How well do first-principles methods describe CsCl-type NdZn?

Volume
- calculated, r2SCAN meta-GGA: 24.7 Å³/atom
- experiment: 24.45 Å³/atom (diffraction)